Calculated properties

With PBE0, we obtain for the point defect Te_Se (q = 0) in Pb₆S₃Se₂Te in P-3m1, no. 164 (calculated in a cell of 36 atoms) a calculated largest energy gap near the Fermi level of 1.386 eV and a calculated energy separation between the highest filled and lowest empty states of 1.386 eV. With vdW-DF2, we obtain for the point defect Ir_Ta in orthorhombic TaLaO₄ (1 of 4 replaced) (remark: doubtful) a calculated largest energy gap near the Fermi level of 1.693 eV. With r²SCAN+D3(BJ), we obtain for the point defect Al_Pt in PtBr₂I₂ in C2/m, no. 12 (1 of 5 replaced) a calculated largest energy gap near the Fermi level of 0.658 eV and a calculated energy separation between the highest filled and lowest empty states of 0.000 eV. Calculations on ordered Sn₀.₂₅Si₀.₂₅Ge₀.₅ in C222, no. 21 with HSE06 yield a calculated largest energy gap near the Fermi level of 0.898 eV and a calculated energy separation between the highest filled and lowest empty states of 0.898 eV. With evGW@r²SCAN, we obtain for the point defect Va_S (q = 0) (site 1 of 2) in Sb₆S₂Se₄Te₃ in P1, no. 1 (calculated in a cell of 30 atoms) (remark: doubtful) a calculated largest energy gap near the Fermi level of 0.291 eV and a calculated energy separation between the highest filled and lowest empty states of 0.291 eV. With r²SCAN, we obtain for In5Al3P7As in R3m a calculated largest energy gap near the Fermi level of 1.135 eV and a calculated energy separation between the highest filled and lowest empty states of 1.135 eV. Experiment gives undoped Ti4Bi2O11 (monoclinic, C2/c) an optical gap of 3.24 eV (powder, UV-Vis diffuse reflectance). Calculations on the point defect In_Ti (site 2 of 2) in Ti₄Bi₂O₁₁ in C2/m, no. 12 (1 of 8 replaced) with MS-PBEl yield a calculated largest energy gap near the Fermi level of 2.869 eV and a calculated energy separation between the highest filled and lowest empty states of 0.000 eV. Calculations on Hg₆BeTe₇ in R3, no. 146 with HSE06 yield a calculated largest energy gap near the Fermi level of 0.418 eV and a calculated energy separation between the highest filled and lowest empty states of 0.418 eV. Calculations on CaH₂CdO₂Cl₂ in P3m1, no. 156 with HSE06 yield a calculated largest energy gap near the Fermi level of 4.739 eV and a calculated energy separation between the highest filled and lowest empty states of 4.739 eV. Calculations on BaSbGaS4 in P21/m with N12 yield a calculated largest energy gap near the Fermi level of 2.096 eV and a calculated energy separation between the highest filled and lowest empty states of 2.096 eV. With LDA, we obtain for the point defect Al_Ga (q = 0) (site 4 of 4) in Al₃Ga₄N₇ in Cm, no. 8 (calculated in a cell of 28 atoms) a calculated largest energy gap near the Fermi level of 2.822 eV and a calculated energy separation between the highest filled and lowest empty states of 2.822 eV. With PBEsol0, we obtain for the point defect Va_Br (q = 0) (6-fold site) in ordered TlBr₀.₆I₀.₄ in C2/m, no. 12 (calculated in a cell of 30 atoms) a calculated largest energy gap near the Fermi level of 1.965 eV, a total spin magnetic moment of the cell of 1 Bohr magnetons and a largest local spin magnetic moment μ_spin of 0.035 Bohr magnetons. With HSE06, we obtain for In₇P₅Sb₂ in P1, no. 1 a calculated largest energy gap near the Fermi level of 0.589 eV and a calculated energy separation between the highest filled and lowest empty states of 0.589 eV. With HSE06, we obtain for the point defect N_S in CdNa₂STe in P3m1, no. 156 (16.7% N-doped) (remark: doubtful: the k-mesh, or the interpolation on it, may be too coarse) a calculated largest energy gap near the Fermi level of 0.954 eV and a calculated energy separation between the highest filled and lowest empty states of 0.954 eV. In the lab, InP (P63mc) shows a band gap of 1.42 eV (nanostructure, 300 K, photoluminescence). With LDA, we obtain for Li substituting for In in wurtzite InP in P63mc (1 in 18) a calculated largest energy gap near the Fermi level of 0.574 eV and a calculated energy separation between the highest filled and lowest empty states of 0.000 eV. With HSE06, we obtain for AlInYN₃ in P2₁, no. 4 a calculated largest energy gap near the Fermi level of 3.192 eV and a calculated energy separation between the highest filled and lowest empty states of 3.192 eV. With HSE06, we obtain for CdLiRbS₂ in C2/m, no. 12 a calculated largest energy gap near the Fermi level of 2.914 eV and a calculated energy separation between the highest filled and lowest empty states of 2.914 eV. Calculations on Ge substituting for Sb in La3SbO3 in P-1 (1 in 4) with HSE06 (remark: doubtful) yield a calculated largest energy gap near the Fermi level of 0.685 eV, a total spin magnetic moment of the cell of 0.000 Bohr magnetons and a largest local spin magnetic moment μ_spin of 0.000 Bohr magnetons. Calculations on a neutral Cd vacancy in CdInGaO4 in Cm (28-atom cell) with B1WC (remark: doubtful: the moment doesn't fit the electron count, so bands are partly filled on this k-mesh) yield a calculated largest energy gap near the Fermi level of 0.749 eV, a calculated energy separation between the highest filled and lowest empty states of 0.000 eV, a total spin magnetic moment of the cell of 1.5 Bohr magnetons and a largest local spin magnetic moment μ_spin of 0.385 Bohr magnetons. Calculations on the point defect Oᵢ (q = 0) in Pb₂ScLiO₆ in R3, no. 146 (calculated in a cell of 40 atoms) with HSE06 yield a calculated largest energy gap near the Fermi level of 1.812 eV and a calculated energy separation between the highest filled and lowest empty states of 1.812 eV. Calculations on the point defect Ba_Na in NaC in Immm, no. 71 (1 of 16 replaced) with r²SCAN0 (remark: doubtful: the moment doesn't fit the electron count, so bands are partly filled on this k-mesh) yield a calculated largest energy gap near the Fermi level of 4.162 eV, a calculated energy separation between the highest filled and lowest empty states of 0.000 eV, a total spin magnetic moment of the cell of 0.750 Bohr magnetons and a largest local spin magnetic moment μ_spin of 0.062 Bohr magnetons. Calculations on zircon-type VBiO₄ with r²SCANh yield a calculated largest energy gap near the Fermi level of 3.704 eV and a calculated energy separation between the highest filled and lowest empty states of 3.704 eV. Calculations on WCaO₄ in C2/c, no. 15 with LDA+U yield a calculated largest energy gap near the Fermi level of 4.040 eV and a calculated energy separation between the highest filled and lowest empty states of 4.040 eV. Calculations on InSb₂O₄Br in P4/mmm, no. 123 with HSE06 yield a calculated largest energy gap near the Fermi level of 1.776 eV and a calculated energy separation between the highest filled and lowest empty states of 1.776 eV. With HSE06+D3(BJ), we obtain for Ga15Al9Se12P2S10 in Cm (close pair) a calculated largest energy gap near the Fermi level of 1.368 eV and a calculated energy separation between the highest filled and lowest empty states of 1.368 eV. With PBEsol+D3(BJ), we obtain for a neutral Al vacancy (site 2 of 3) in In2Al3N5 in R3m (40-atom cell) (remark: doubtful: the moment doesn't fit the electron count, so bands are partly filled on this k-mesh) a calculated largest energy gap near the Fermi level of 0.523 eV and a calculated energy separation between the highest filled and lowest empty states of 0.000 eV. With HSE06, we obtain for Al₃Ga₅As₆Sb₂ in Pm, no. 6 a calculated largest energy gap near the Fermi level of 1.265 eV and a calculated energy separation between the highest filled and lowest empty states of 1.265 eV. In the lab, undoped AlAgSe2 (chalcopyrite, I-42d) shows a band gap of 2.55 eV. With HSE06, we obtain for the point defect Pb_Al in chalcopyrite AlAgSe₂ (1 of 10 replaced) a calculated largest energy gap near the Fermi level of 1.048 eV, a calculated energy separation between the highest filled and lowest empty states of 0.430 eV, a total spin magnetic moment of the cell of 1 Bohr magnetons and a largest local spin magnetic moment μ_spin of 0.130 Bohr magnetons. Calculations on the point defect Ga_Cd in CdBa₂Se₃ in Pnma, no. 62 (1 of 8 replaced) with LDA yield a calculated largest energy gap near the Fermi level of 1.089 eV and a calculated energy separation between the highest filled and lowest empty states of 0.000 eV. With r²SCAN, we obtain for the point defect Hg_Al (next to 1 As and 3 Sb) in Al₃InAsSb₃ in Pm, no. 6 (1 of 12 replaced) a calculated largest energy gap near the Fermi level of 0.514 eV and a calculated energy separation between the highest filled and lowest empty states of 0.000 eV. With r²SCAN, we obtain for the point defect Zr_Sc in ScSH in P-6m2, no. 187 (1 of 8 replaced) a calculated largest energy gap near the Fermi level of 1.314 eV and a calculated energy separation between the highest filled and lowest empty states of 0.000 eV. Calculations on the point defect Cd_Zn in SnZnPAs in I2₁2₁2₁, no. 24 (1 of 8 replaced) with HSE12 yield a calculated largest energy gap near the Fermi level of 1.357 eV and a calculated energy separation between the highest filled and lowest empty states of 1.357 eV.